Simulation summary

| Crystal | Space group | System | Functional | Remark | Result | experiment |
|---|---|---|---|---|---|---|
| ordered AlP0.5As0.5 | Pmn21 | (100) surface, 9.9 Å thick film | PBEsol | - | surface energy γ 0.89 J/m2 | - |
| copper indium diselenide | Pmn21 | - | PET-MAD-S 1.6 (machine-learned potential) | - | min. optical phonon freq. at Γ (imag. as negative) 42.04 cm-1 | - |
| AlAgKF5 | Pmmm | - | PET-MAD-S 1.6+D3(BJ) (machine-learned potential) | - | V/N 14.6 Å3/atom | - |
| Zn3SO2 | Cmc21 | (110) surface, 10.2 Å film | AM05 | doubtful: it includes the strain energy of another functional's geometry | surface energy γ 0.72 J/m2 | - |
| MoWGeSi3 | Amm2 | - | PET-OMat-S (machine-learned potential) | - | B0 196 GPa | - |
| GaIn2N3 | I-4m2 | (100) surface, 6.9 Å thick film | PBE | - | E_vac − E_CBM 4.72 eV | - |
| Y2Al3SnSi | Cm | (010) surface, 10.3 Å film | PBEsol | - | electron work function 3.96 eV | - |
| chalcopyrite copper gallium diselenide | - | point defect Zn_{Ga}, on 1 of 8 sublattice sites | PBE | doubtful: it includes the strain energy of another functional's geometry | substitution energy E_sub 0.47 eV | - |
| ordered Mg0.25Zn0.75O | Cm | (010) surface, 4.9 Å thick film | r2SCAN | - | ionisation energy 5.96 eV | - |
| SnSi3 | Pmn21 | (100) surface, 6.0 Å film, hydrogen-capped | rVV10 | - | calculated electronic band gap 1.45 eV | - |
| Mn3Ir | - | (0001) film, about 8 Å thick, with Al for the outermost Mn | r2SCAN | - | electron work function 4.67 eV | - |
| InBAsP | I212121 | - | revPBE | doubtful: it includes the strain energy of another functional's geometry | energy of mixing ΔE_mix (reference states: InBAs2 and InBP2, both in space group P-4m2) 0.654 meV atom⁻¹ | - |
| Cd5S3SeTe | R3m | (11-20) surface, 4.2 Å thick film | PBE+D3(BJ) | - | ionisation energy 5.67 eV | - |
| AlBN2 | P3m1 | (11-20) surface, 4.3 Å thick film | HSE06@PBE | - | E_vac − E_CBM 2.65 eV | - |
| ordered Mg0.5Zn0.5O | C2/m | (010) surface, 6.1 Å thick film | PBE | - | ionisation energy 4.96 eV | - |
| CdHgS2 | P3m1 | (11-20) surface, 8.4 Å film | LDA | - | ionisation energy 6.15 eV | - |
| silicon carbide | I-4m2 | at a (001) biaxial strain of -1.2% | PBE | - | calculated width of the largest electronic gap close to EF 1.232 eV; calculated E_gap (HOMO-LUMO) 1.232 eV | unstrained SiC (6H, P63mc): band gap = 3.05 eV (298 K) |
| Ga4AlP5 | Imm2 | (100) surface, 3.9 Å film | HSE06@PBE | - | calculated min. direct gap 2.712 eV | - |
| MoVN2 | P-3m1 | - | PBE | - | density of states N(E) averaged over approximately EF ± 0.4 eV 0.468 states/eV per atom | - |
| PtIr | C2/m | (100) surface, 18.0 Å thick film | PBE | - | density of states N(E) averaged over approximately EF ± 0.2 eV 1.381 states/eV per atom | - |
| GeBiInTe4 | R3m | ultrathin sheet, 2-layer | HSE06 | doubtful | E_vac − E_CBM 4.51 eV | - |
| ilmenite potassium metaantimonate | - | - | PBEsol | - | εs 7.5 | - |
| SnZrHf2Se8 | P1 | - | HSE06@PBE | - | calculated electronic band gap 0.67 eV | - |
| Mg2Cd4S3Se3 | P-3m1 | - | vdW-DF-C09 | doubtful | density of states N(E) averaged over approximately EF ± 0.4 eV 0.079 states/eV per atom | - |
| cubic perovskite strontium hafnate | - | neutral point defect O_{i}, simulation box of 40 atoms | LDA | - | calculated width of the largest electronic gap close to EF 2.792 eV; calculated E_gap (HOMO-LUMO) 0.377 eV | undoped SrHfO3 (cubic perovskite, Pm-3m): band gap = 6.1 eV |
| ordered Sn0.25Ge0.75 | P3m1 | - | GFN1-xTB (tight binding) | - | highest Γ-point phonon frequency of the simulation cell 241.7 cm-1 | - |
| Al4GaIn5P4As6 | Pm | - | r2SCAN | - | calculated electronic band gap 1.09 eV | - |
| PtPd2Ni3Si3 | Amm2 | (010) surface, 10.6 Å film | r2SCAN | - | density of states N(E) averaged over approximately EF ± 0.2 eV 0.329 states/eV per atom | - |
| gupeiite (triiron silicide) | - | - | PBE | - | net magnetic moment μ 1.20 μB per atom | saturation moment per atom = 1.2 μB (DO3, extrapolated to 0 K) |
| AlGa2N3 | Imm2 | (010) surface, 4.8 Å thick film | revPBE | - | ionisation energy 5.23 eV | - |
| ordered InP0.6As0.4 | R3m | (11-20) surface, 6.3 Å thick film | PBEsol | - | calculated min. direct gap 0.764 eV | InP0.6As0.4 (alloy, F-43m): band gap = 0.93 eV (film, 4 K, photoluminescence) |
| NiCoSbI | P3m1 | - | PBE | doubtful: it includes the strain energy of another functional's geometry | E_form 0.27 eV atom⁻¹ | - |